PBE+U predicts that FeCuS2 [I-42d] has a theoretical band-gap energy of 0.00 eV. Experiment gives FeCuS2 (I-42d) a band gap of 0.53 eV (chalcopyrite, 298 K).
DFT-HSE06 gives wurtzite MgTe [P63mc] (on the r2SCAN+rVV10 structure) a theoretical band-gap energy of 3.34 eV. In the lab, MgTe (P63mc) shows a band gap of 3.49 eV (β, wurtzite, direct).
MS2 predicts that Li2B4O7 [I41cd] has a theoretical band-gap energy of 6.21 eV. When Li2B4O7 (I41cd) is measured, the optical gap is 7.3 eV (absorption edge).
AM05 predicts that orthorhombic ZnSiN2 has a theoretical band-gap energy of 3.48 eV.
HSE06 with spin-orbit coupling gives alpha-Zn2BaAs2 [Pnma] (r²SCAN-relaxed geometry) a theoretical band-gap energy of 0.71 eV. In experiments on Zn2BaAs2 (tetragonal ThCr2Si2-type (beta), I4/mmm), the band gap is 0.23 eV (ceramic, four-probe dc conductivity).
HSE06, corrected for spin-orbit coupling predicts that rock-salt LaSb [Fm-3m] has a theoretical band-gap energy of 0.00 eV. When it is measured, the band gap is 0 eV (NaCl type, a metal, no gap).
LAK gives RbH3Se2O6 [P212121] a theoretical band-gap energy of 4.61 eV. As measured, it has an optical gap of 4.84 eV (single crystal, 293 K, optical absorption edge).
B3LYP gives CdTbCsSe3 [Cmcm] (remark: 4f levels left out) a theoretical band-gap energy of 3.26 eV. Experiment gives it a band gap of 2.6 eV (single crystal, (001) face).
DFT-PBEsol predicts that distorted inverse spinel VCuLiO4 has a theoretical band-gap energy of 0.49 eV. In experiments on it, the optical gap is 2.15 eV (single crystal, along b, ellipsometry on cooling).
HSEsol predicts that CdCl2-type NiI2 [R-3m] has a theoretical band-gap energy of 2.19 eV. When it is measured, the optical gap is 1.25 eV.
evGW0 predicts that NaBaP3O9 [P212121] (on the r2SCAN structure) has a theoretical band-gap energy of 9.66 eV.
evGW0 gives olivine Cd2GeO4 (r²SCAN-relaxed geometry) a theoretical band-gap energy of 3.50 eV. Measurements on it find a band gap of 3.15 eV (powder, photoelectrolysis spectra).